{"compound": "CdGa2", "space_group": "No. 141", "method": "PET-OMat-S (machine-learned potential)", "mean atomic volume [Å^3/atom]": 21.3}
{"compound": "AlAs2GaIn3Sb3", "space_group": "No. 8", "method": "r2SCAN+rVV10", "mean atomic volume [Å^3/atom]": 29.4}
{"compound": "Al2BaIn2Sr", "space_group": "No. 99", "method": "HSE12", "mean atomic volume [Å^3/atom]": 30.0}
{"compound": "PdSe2", "space_group": "No. 205", "system": "(001) biaxial strain, ε = +2.25%", "method": "r²SCAN", "mean atomic volume [Å^3/atom]": 20.5, "lab value": "unstrained PdSe2 (Pbca): volume = 21.20 Å³/atom (diffraction)"}
{"compound": "H", "space_group": "No. 205", "method": "PET-OMAD-S+D3(BJ) (machine-learned potential)", "mean atomic volume [Å^3/atom]": 11.2}
{"compound": "AlAs2B4P3", "space_group": "No. 160", "system": "at 6 GPa", "method": "GGA-PBEsol", "mean atomic volume [Å^3/atom]": 13.3}
{"compound": "CuTi2Zn", "space_group": "No. 139", "method": "PET-OMat-S (machine-learned potential)", "mean atomic volume [Å^3/atom]": 15.0}
{"compound": "CuIr2Mo", "space_group": "No. 123", "method": "DFT-LDA", "mean atomic volume [Å^3/atom]": 13.5}